rhombohedral WTiC2(11-20) surface (R-3m), 7.6-Å-thick slab by revPBE → DOS near EF (about ±0.2 eV) 0.496 states/eV per atom
rhombohedral Zr2Hf2CN3 (R-3m), neutral V_C center, 32-atom simulation cell by PBE → DOS near EF (about ±0.4 eV) 0.302 states/eV per atom
tetragonal PbMg(110) surface (P4/mmm), 7.8-Å-thick slab by LDA → DOS near EF (about ±0.2 eV) 0.529 states/eV per atom
rhombohedral ZnSiN2 (zinc silicon nitride) (R3m) by PBE (remark: doubtful) → static εr 11.4
CdI2-type nickel dioxide, Au_Ni center, doped at 1 in 9, biaxially strained by -0.5% in the (0001) plane by PBEsol (remark: doubtful: it includes the strain energy of another functional's geometry) → substitutional energy 4.08 eV
monoclinic Tl6SeI5 (Cm), near pair by LDA (remark: doubtful: it includes the strain energy of another functional's geometry) → pairwise interaction energy ΔE_int (positive = repulsive) -0.462 eV
orthorhombic zinc monoantimonide(001) surface, 8.1-Å-thick slab by HSE06@PBE → computed band gap Eg 1.04 eV; vs lab value: bulk ZnSb (orthorhombic Pbca): band gap 0.53 eV
NbSnTe4 (P2/m), Pt substituting for Sn, 1 in 4 by MACE-MPA-0 (machine-learned potential) (remark: doubtful: it includes the strain energy of another functional's geometry) → substitutional energy -0.58 eV
trigonal ordered Mg0.5Zn0.5O (P3m1), neutral V_Zn center (site 1 of 2), 32-atom supercell, referenced to the pure elements by MACE-MPA-0+D3(BJ) (machine-learned potential) → defect formation enthalpy ΔHf 4.70 eV
Cu3Au-type Pt3Mn(111) surface, 11.2-Å-thick slab by r2SCAN+rVV10 (remark: doubtful: it includes the strain energy of another functional's geometry) → surface formation energy 2.14 J/m^2
LiF (Fm-3m), neutral Li vacancy, 54-atom cell, Li-rich by PET-OMat-S (machine-learned potential) → defect formation enthalpy ΔHf 4.94 eV
orthorhombic VTiO4(010) surface (Cmmm), 9.8-Å-thick slab by PBEsol → surface formation energy 0.53 J/m^2